According to DD-r²SCANH, SnSe2 [I-42d] has a calculated band-gap energy of 2.5 eV. In the lab, SnSe2 (1T layered hexagonal (trigonal), P-3m1) shows a band gap of 1.0 eV (optical absorption).
According to HSE06, LaNi2Al3 [P6/mmm] has a bulk modulus K of 109 GPa.